| Compound | Space group | Case | measured | Method | Remark | Result |
|---|---|---|---|---|---|---|
| BiO₂ | C2/c | +2% isotropic strain within the (001) plane | - | PET-MAD-S 1.6 (machine-learned potential) | - | energy relative to the unstrained cell 5.557 meV/atom; mean in-plane stress, positive in tension 3.099 GPa |
| BaCrS2 | P4/nmm | -3% biaxial strain in the (001) plane | - | r2SCAN+SOC | - | net magnetic moment 1.00 μB/atom |
| As₂SSe₂ | C2/m | P = 1 GPa | As2SSe2 (amorphous) at ambient pressure: refractive index = 2.7 (at 1550 nm) | rMS-RPBEl | - | reflectance at 589 nm 49.26 %; refractive index at 589 nm 4.839; extinction coefficient at 589 nm 2.015; refractive index at 193 nm 1.150; extinction coefficient at 193 nm 2.087 |
| Al₂PSb | Ama2 | - | - | SevenNet-0 (machine-learned potential) | - | formation energy -0.36 eV/atom |
| MgMnRu₄Ga₂ | P4/mmm | ordered P4/mmm structure with 100% unlike-atom pairs | - | PBEsol | - | volume 13.4 Å³/atom |
| rutile-type ZrO2 | P42/mnm | - | ZrO2 (monoclinic, P21/c): smallest direct gap = 5.3 eV (electron energy loss spectroscopy) | TPSS | - | calculated smallest direct gap 3.760 eV |
| RbAg₃Br₆ | Cmmm | fixed RbAg₃Cl₆ cell | - | WC | - | calculated band gap 0.00 eV |
| BaCo₂Si | P6₃/mmc | - | - | PBEsol | doubtful | net magnetic moment 0.39 μB/atom |
| CuH | P63mc | -1.2% biaxial strain in the (0001) plane | - | PBEsol | - | hole mass (harmonic mean over directions) 0.458 m_e; energy relative to the unstrained cell 1.143 meV/atom; mean in-plane stress, positive in tension -1.813 GPa |
| CaInAlSe₄ | I4̄ | - | - | PBEsol | doubtful: it relaxed to a cell whose proportions differ from the given one's by over 8% | volume 27.5 Å³/atom |
| Zr₅NiZn₄ | P4/mmm | - | - | MACE-MPA-0 (machine-learned potential) | - | elastic constant C44 49.62 GPa; Poisson's ratio (Hill average) 0.348; longitudinal speed of sound in a polycrystal 4.713 km/s; transverse speed of sound in a polycrystal 2.276 km/s; elastic Debye temperature 289.9 K |
| Au₄Mg₃ | Immm | - | - | HSEsol | - | calculated band gap 0.00 eV |
| HfSn₂SiO₈ | Pmmm | - | - | HSE06 | - | volume 11.1 Å³/atom |
| LaInHgTe₃ | Cmcm | - | - | HSE06 | - | calculated band gap 0.96 eV |
| Au2AgSn | R3m | - | - | BEEF-vdW | - | density of states within about 0.2 eV of the Fermi level 0.324 states/eV per atom |
| SnHg2STe2 | P-3m1 | - | - | r2SCAN | - | formation energy -0.12 eV/atom |
| In2ZrCl6 | R-3 | - | - | DSH | - | calculated band gap 4.25 eV |
| GaAl₄PAs₄ | Imm2 | - | - | r2SCAN | doubtful | mean electron effective mass 0.36 m_e |
| TiRuNi₃Al₃ | Amm2 | under uniaxial strain of +1.6% in the [100] direction, other dimensions fixed | - | MS0 | - | calculated band gap 0.00 eV |
| Pt₃Au₂Ga₂ | R3̄m | - | - | r2SCAN | - | density of states within about 0.2 eV of the Fermi level 0.392 states/eV per atom; shear modulus (Hill average) 25.53 GPa; Young's modulus (Hill average) 72.80 GPa; Poisson's ratio (Hill average) 0.426; longitudinal speed of sound in a polycrystal 3.509 km/s; transverse speed of sound in a polycrystal 1.262 km/s |
| SNF | P4̄2₁c | P = 1 GPa | SNF (tetragonal, P-421c) at ambient pressure: density = 2.326 g/cm³ (293 K); SNF (P-421c) at ambient pressure: a = 9.193, c = 4.299 Å (structure refinement) | r2SCAN+D3(BJ) | - | lattice constant a 8.915 Å; density 2.690 g/cm³; mean distance to the nearest neighbour 1.574 Å; shortest distance from N to its first shell of neighbours 1.540 Å; longest distance from N to its first shell of neighbours 1.645 Å |
| Sn₂Ge₂SeTe₃ | Cm | - | - | HSE06@PBE | - | calculated smallest direct gap 0.745 eV |
| ZnSiO₃ ilmenite | - | - | ZnSiO3 (C2/c): volume = 11.05 Å³/atom (diffraction) | SOGGA | - | volume 9.0 Å³/atom |
| Co₅PtNi₂ | I4/mmm | - | - | PET-OMat-S (machine-learned potential) | - | formation energy -0.02 eV/atom |